Calculated properties

- LaAlCN2O2 (P3m1): SevenNet-l3i5 (machine-learned potential) (remark: without LO-TO splitting) highest zone-center phonon frequency 2157 cm⁻¹
- anti-CdI2-type dititanium oxide: GFN1-xTB (tight binding) (remark: without LO-TO splitting) highest zone-center phonon frequency 344 cm⁻¹
- MoPt$_8$ (I4/mmm, No. 139): HSE06 (remark: without LO-TO splitting) highest zone-center phonon frequency 183 cm⁻¹
- S (sulfur) (Cmme, No. 67), at 1.5 GPa: PET-OMat-S+D3(BJ) (machine-learned potential) (remark: doubtful: it relaxed to a cell whose proportions differ from the given one's by over 8%; without LO-TO splitting) highest zone-center phonon frequency 741 cm⁻¹ [expt.: S (Fddd) at ambient pressure: highest zone-centre phonon 477 cm⁻¹ (the highest of the modes with A_g symmetry, below 20 K, by vibrational spectroscopy)]
- Ca$_2$In$_2$S$_5$ (P$\bar{3}$m1, No. 164): vdW-DF2 (remark: without LO-TO splitting) highest zone-center phonon frequency 369 cm⁻¹
- ZrRhCuSn (F$\bar{4}$3m, No. 216): PBEsol (remark: without LO-TO splitting) highest zone-center phonon frequency 186 cm⁻¹
- MgSnO$_2$ (I4mm, No. 107), (100) plane strained biaxially by +0.5%: r2SCAN+D3(BJ) (remark: without LO-TO splitting) highest zone-center phonon frequency 592 cm⁻¹
- Ti$_3$Cu (Pm$\bar{3}$n, No. 223): LDA (remark: without LO-TO splitting) highest zone-center phonon frequency 300 cm⁻¹